Within DFT-PBE, Ga4PAs3 (Amm2, No. 38) (+3.6% uniaxial strain along [100], other dimensions held) is found to have a computed lowest direct band-gap energy E_dir of 0.155 eV. As measured, Ga4PAs3 (alloy, F-43m) has a band gap of 1.72 eV (film, photoluminescence).
Within HSE06@PBE, InGaS3 (R3c) (remark: doubtful: the step to a band edge, which was taken from another method's bands, may not hold here) is found to have a computed lowest direct band-gap energy E_dir of 1.099 eV. Experiment gives InGaS3 (P61) a band gap of 2.73 eV (imaging spectroscopic ellipsometry).
Within HSE06@PBE, MgZnHfSnO6 (R3) is found to have a computed lowest direct band-gap energy E_dir of 5.098 eV.
Within LDA (VWN), MgZnO2 (Cm, No. 8) (-3% uniaxial strain along [100]) is found to have a computed lowest direct band-gap energy E_dir of 1.911 eV. As measured, MgZnO2 (alloy, P63mc) has a band gap of 4.5 eV (film).
Within DFT-r2SCAN, GaAlPSb (Pmm2, No. 25) is found to have a computed lowest direct band-gap energy E_dir of 0.759 eV.
Ba3ZnP2O (P4/mmm, No. 123) was studied in PBE0, where its computed lowest direct band-gap energy E_dir equals 2.071 eV.
Within DFT-PBE, Ba2BiTaO6 (R-3) (+2% uniaxial strain along [1-100]) (remark: doubtful: the cells may differ in a second way, such as a distortion that only some of them made, so their differences needn't come from the stated change) is found to have a computed lowest direct band-gap energy E_dir of 2.488 eV. As measured, Ba2BiTaO6 (R-3) has a band gap of 3.2 eV (film, 40 nm, optical absorption).
Within vdW-DF-cx, Na2GeO3 (Cmc21) (+3% biaxial strain in the (001) plane, other dimensions held) is found to have a computed lowest direct band-gap energy E_dir of 3.367 eV.
Within GW (G₀W₀@LDA), rock salt CaTe (Fm-3m, No. 225) is found to have a computed lowest direct band-gap energy E_dir of 3.885 eV.
AlN (F-43m, No. 216) was studied in GW (G₀W₀@PBE), where its computed lowest direct band-gap energy E_dir equals 5.562 eV. In the lab, AlN (F-43m) shows a smallest direct gap of 5.93 eV (film, spectroscopic ellipsometry).
Within HSE06@PBE, wurtzite CdTe (P63mc) is found to have a computed lowest direct band-gap energy E_dir of 1.497 eV. In the lab, CdTe (P63mc) shows a band gap of 1.47 eV (film, UV-Vis absorption).
A two-dimensional structure of InGaSe2 (-0.8% uniaxial strain in its plane, at right angles to a shortest lattice vector) was studied in DFT (LDA), where its computed lowest direct band-gap energy E_dir equals 1.411 eV.